Calculated properties

Cd3ZnS3Te in P3m1, -1% uniaxial strain along [11-20]
functional: LDA
calculated band gap: 0.00 eV

CoRuHf3Si4 in Cm
functional: GGA-PBEsol
volume: 15.3 Å³/atom

Cm3CdO4 in R-3m
functional: r²SCAN
magnetic moment: 0.00 μB/atom

NaUO3 in Pm-3m
functional: SevenNet-l3i5 (machine-learned potential)
longitudinal speed of sound in a polycrystal: 5.380 km/s
transverse speed of sound in a polycrystal: 2.819 km/s
elastic Debye temperature: 374.5 K

Fe9Al2Zn in P-3m1
functional: GGA-PBEsol
density: 7.427 g/cm³
mean distance to the nearest neighbour: 2.535 Å
lattice constant a: 5.081 Å
lattice constant c: 6.220 Å
mean distance from the Zn site to its 12 nearest neighbours: 2.537 Å

Sr2YFeO6 in Fm-3m
functional: GGA-PBEsol
remark: without LO-TO splitting
highest zone-center phonon: 789 cm-1

Ru2NiCuAl2 in P4mm, +1% uniaxial strain along [100]
functional: MACE-MPA-0 (machine-learned potential)
energy relative to the unstrained cell: 0.625 meV/atom
uniaxial stress, positive in tension: 1.532 GPa

PdSBr in C2/m, ε_biax = +3% in the (001) plane
functional: evGW@r2SCAN
calculated smallest direct gap: 2.383 eV

Cd2Hg2Te3S in P1, under uniaxial strain of -3% in the [001] direction
functional: WC
calculated band gap: 0.00 eV

V2ZrPd4Ge2Si2 in Immm, constrained to the Hf2ZrPd4Ge2Si2 lattice
functional: GGA-PBEsol
mean distance to the nearest neighbour: 2.433 Å
mean distance from the V site to its 13 nearest neighbours: 2.941 Å

Ba2HfSe4 in I4/mmm
functional: HSEsol
calculated band gap: 1.08 eV

Cs2AuH5 in I4mm, -2% biaxial strain in the (001) plane
functional: MS2
electron effective mass: 0.75 m_e

Ru2PdNiSiGe3 in P1, P1 ordering, 17% unlike pairs
functional: GGA-PBEsol
volume: 14.2 Å³/atom

CsInZnSe2 in Cmme
functional: GAM
remark: doubtful: it includes the strain energy of another functional's geometry
formation energy: -0.46 eV/atom

Pb2Cd6S7Se in P3m1
functional: HSE
calculated band gap: 1.87 eV

Cd2Hg3S2Te3 in Cm
functional: Stillinger-Weber (force field)
bulk modulus: 49 GPa

CaMgLa2O5 in Immm
functional: rSCAN
calculated smallest direct gap: 3.351 eV

CdP2 in Pna21, -1% biaxial strain in the (100) plane
functional: HSE
calculated smallest direct gap: 2.553 eV
hole mass (harmonic mean over directions): 0.536 m_e
energy relative to the unstrained cell: 1.685 meV/atom
mean in-plane stress, positive in tension: -1.012 GPa
observed: unstrained CdP2 (P43212): band gap 2.02 eV (single crystal, 293 K)

Na2MgCuF6 in R3
functional: SevenNet-0 (machine-learned potential)
lowest optical phonon at the zone centre (negative if imaginary): -57.07 cm⁻¹

V2GaC MAX phase, under uniaxial strain of -0.5% in the [1-100] direction
functional: GGA-PBEsol
volume: 11.6 Å³/atom

Cs2MoF5 in P4/mmm
functional: PBEsol+DMFT
largest lasting moment of a d shell in the paramagnet: 2.856 μB
largest instantaneous moment of a d shell: 2.951 μB

Cu5NiAl6 in Cmmm
functional: PET-OMat-S (machine-learned potential)
formation energy: -0.26 eV/atom

NbSn2PtTe7Se in Pm, under uniaxial strain of -2.25% in the [001] direction
functional: HSE
calculated band gap: 0.00 eV

Hg3Sn2Se5 in I4/mmm
functional: r²SCAN
density: 8.229 g/cm³
mean distance to the nearest neighbour: 2.898 Å
lattice constant a: 4.130 Å
lattice constant c: 29.20 Å
mean distance from the Hg site to its 6 nearest neighbours: 2.921 Å